Zr5AlSn3 (P63/mcm): theory against experiment

Lattice constant a: calculated: r2SCAN meta-GGA 8.71 Å | measured: 8.618 Å (polycrystal, X-ray powder diffraction); 8.655 Å
Volume: calculated: DFT-LDA 20.38 Å³/atom; r2SCAN meta-GGA 21.53 Å³/atom; DFT (PBE) 21.67 Å³/atom; PET-MAD-S 1.6 (machine-learned potential) 21.53 Å³/atom; DFT (PBEsol) 20.82 Å³/atom | measured: 21.16 Å³/atom (diffraction)
Lattice constant c: calculated: r2SCAN meta-GGA 5.898 Å | measured: 5.866 Å (polycrystal, X-ray powder diffraction); 5.871 Å